DFT results

beta-copper aluminum dioxide was studied in r²SCAN, where its volume per atom equals 11.0 Å3/atom. When CuAlO2 (R-3m) is measured, the volume is 10.04 Å³/atom (diffraction).